Calculated properties

Calculations on yttrium copper telluride (YCuTe2) (P3m1) with LDA yield a theoretical energy band gap of 0.36 eV. When YCuTe2 (low-temperature trigonal, P-3m1) is measured, the band gap is 0.6 eV (ceramic).
Calculations on HfVCSi (R3m) with PBEsol yield a unit-cell parameter a of 3.087 angstrom, a cell parameter along the c axis of 19.43 angstrom, a mass per unit volume of 8.373 g/cm3, a mean nearest-neighbour distance of 2.236 angstrom, a minimum first-shell coordination distance d_min of Si of 2.606 angstrom and a maximum first-shell Si–neighbour separation r_max of 3.087 angstrom.
With HSE06@PBE, we obtain for barium zirconium lead oxide (Ba2ZrPbO6) (P4/mmm) a theoretical energy band gap of 1.59 eV.
With HSE06@PBE, we obtain for ordered Ba0.5Ca0.5F2 (R-3m) a theoretical energy band gap of 8.63 eV.
With SevenNet-l3i5 (machine-learned potential), we obtain for LaScTa2O8 (P2) a ΔEf of -3.18 eV atom⁻¹.
With PBE, we obtain for hafnium zirconium niobium oxide (HfZr2NbO8) (Pmm2) a ΔEf of -3.17 eV atom⁻¹.
Calculations on magnesium cadmium mercury telluride (MgCd2Hg3Te6) (P3m1) with r2SCAN yield a theoretical minimum direct energy gap of 0.245 eV.
Calculations on copper indium telluride (CuInTe2) (R-3m) with PET-MAD-S 1.6 (machine-learned potential) yield a C44 of 26.63 GPa, a Poisson's ratio (Voigt–Reuss–Hill average) of 0.351, an aggregate compressional wave velocity VP of 3.368 km/s, an isotropic aggregate VS of 1.613 km/s and an elastic Debye temperature θD of 185.2 K. In the lab, CuInTe2 (I-42d) shows a longitudinal speed of sound of 3.516 km/s (polycrystal, 295 K, ultrasonic pulse-echo) and a transverse speed of sound of 1.85 km/s (at room temperature, by ultrasonic pulse-echo, on a polycrystal). In the lab, CuInTe2 (chalcopyrite, I-42d) shows a Debye temperature of 195 K. In the lab, CuInTe2 (I-42d) shows a Poisson's ratio of 0.313.
Calculations on ordered W0.25Mo0.75N (P-3m1) with LDA yield a density of electronic states g(E) within roughly 0.2 eV on either side of the Fermi level of 0.381 states/eV per atom.
Calculations on manganese molybdenum germanide (MnMoGe2) (P21) with PBE yield a magnetic moment of 0.63 μB/atom.
Calculations on MgCdZnTe3 (P3m1) with PBE+D3(BJ) yield a theoretical minimum direct energy gap of 0.976 eV.
With r2SCAN, we obtain for body-centered cubic titanium a density of electronic states g(E) within roughly 0.2 eV on either side of the Fermi level of 2.203 states/eV per atom, an average Fermi velocity of 2.969 10⁵ m/s and a total energy relative to the hexagonal close-packed (A3) phase of 136.8 meV/atom.
Calculations on Pb5CdS4Se2 (C2/m) with SevenNet-l3i5 (machine-learned potential) yield a GH of 20.69 GPa, a Hill-averaged Young's modulus of 53.89 GPa, a Poisson's ratio (Voigt–Reuss–Hill average) of 0.302, an aggregate compressional wave velocity VP of 3.154 km/s, an isotropic aggregate VS of 1.679 km/s and an elastic Debye temperature θD of 186.1 K.
Calculations on YbZrWO6 (P4mm) with PBEsol (remark: doubtful) yield a mean nearest-neighbour distance of 1.985 angstrom.
Calculations on CsCdClI2 (Pmmm) (+1% biaxial strain in the (010) plane) with PBE yield an energy difference ΔE with respect to the unstrained lattice of 0.611 meV/atom and an average in-plane stress (tensile positive) of 0.307 GPa.
With rVV10, we obtain for indium gold sulfide (InAuS) (Pma2) (remark: doubtful) a unit-cell parameter a of 7.133 angstrom, a cell length b of 4.562 angstrom and a cell parameter along the c axis of 10.18 angstrom.